Simulation summary

- In5GaAs2Bi4 (C2): DFT-HSE06 mean atomic volume 33.7 Å3/atom
- CaCoCu2 (R3m): DFT-HSE06 mean atomic volume 19.4 Å3/atom
- orthorhombic YMnCoGe2 (F222, no. 22): DFT-r2SCAN mean atomic volume 16.9 Å3/atom
- rhombohedral Ag2ZnIn (R3m, no. 160): WC mean atomic volume 18.7 Å3/atom
- monoclinic CdSbI (P2_1/m, no. 11): HSE06+D3(BJ) mean atomic volume 36.5 Å3/atom
- monoclinic Hg2Br3I (Cm, no. 8), pressurized to 2 GPa: rVV10 mean atomic volume 30.4 Å3/atom
- Ag3Te2 (P-3m1): DFT (LDA) mean atomic volume 23.0 Å3/atom
- rhombohedral gallium (Ga) (R-3m, no. 166), pressurized to 1 GPa: DFT (LDA) mean atomic volume 20.8 Å3/atom [experimental value: Ga (Cmcm) at ambient pressure: volume = 18.68 Å³/atom (257 K, diffraction)]
- orthorhombic WMoS4 (Amm2, no. 38): HSE06+D3(BJ) mean atomic volume 17.0 Å3/atom
- orthorhombic Hf2TaVC4 (Cmmm, no. 65): DFT-r2SCAN mean atomic volume 11.3 Å3/atom
- rhombohedral SrCaNBr (R-3m, no. 166): AM05 mean atomic volume 22.1 Å3/atom
- orthorhombic MnNi5 (Cmmm, no. 65): SOGGA mean atomic volume 10.6 Å3/atom
- trigonal Ge2Si (P-3m1, no. 164), under biaxial strain of -1.5% in the (0001) plane: GFN1-xTB (tight binding) mean atomic volume 23.0 Å3/atom
- tetragonal Sr3Sc2O6 (I4/mmm, no. 139), under biaxial strain of -1.2% in the (001) plane: rigid-ion Morse (force field) mean atomic volume 15.2 Å3/atom
- Sc3Zr3Ru3CuPt2 (Imm2): HSE12s mean atomic volume 17.2 Å3/atom
- trigonal Hf2Mo3VC6 (P3m1, no. 156): DFT-HSE06 mean atomic volume 10.6 Å3/atom
- FeTaO4 (F222): PET-OMat-S (machine-learned potential) mean atomic volume 12.8 Å3/atom
- C15 ZrCr2: DFT-PBEsol mean atomic volume 14.6 Å3/atom [experimental value: volume = 15.65 Å³/atom (diffraction)]
- Ti5Pt3 (P4/mmm): DFT-PBEsol mean atomic volume 15.5 Å3/atom
- orthorhombic Ti2MoAl3 (Cmmm, no. 65): DFT (LDA) mean atomic volume 15.0 Å3/atom
- tetragonal KTaAs2 (I-42d, no. 122): DFT-PBEsol mean atomic volume 33.3 Å3/atom
- orthorhombic Cs4AgI3 (Cmmm, no. 65), pressurized to 8 GPa: AM05 mean atomic volume 37.3 Å3/atom
- tetragonal Cs3Ag2I (P4/mmm, no. 123): SevenNet-l3i5 (machine-learned potential) mean atomic volume 47.0 Å3/atom
- MoSi2-type Zr2Pd (I4/mmm): DFT (LDA) mean atomic volume 19.0 Å3/atom [experimental value: volume = 19.87 Å³/atom (diffraction)]
- rhombohedral NaFeS3 (R-3, no. 148), under biaxial strain of +1% in the (0001) plane: DFT-PBEsol mean atomic volume 18.8 Å3/atom
- orthorhombic PdNiGe2 (Pmc2_1, no. 26): DFT-r2SCAN mean atomic volume 14.7 Å3/atom
- SrNiAu2 (R3m): DFT (LDA) mean atomic volume 21.2 Å3/atom
- L12 TiPt3, pressurized to 12 GPa: MEAM (force field) mean atomic volume 14.7 Å3/atom [experimental value: TiPt3 (Pm-3m) at ambient pressure: volume = 14.80 Å³/atom (diffraction)]
- zinc-blende mercury selenide (F-43m, no. 216), under biaxial strain of -1% in the (111) plane: MS1 mean atomic volume 29.1 Å3/atom [experimental value: unstrained HgSe (F-43m): volume = 28.07 Å³/atom (diffraction)]
- orthorhombic MgSn2As2 (Cmc2_1, no. 36): DFT-PBEsol mean atomic volume 24.2 Å3/atom
- orthorhombic CoNiGe2 (Pmc2_1, no. 26): optB88-vdW mean atomic volume 13.5 Å3/atom
- monoclinic CsHgBrCl2 (P2_1/m, no. 11): DFT-r2SCAN mean atomic volume 41.9 Å3/atom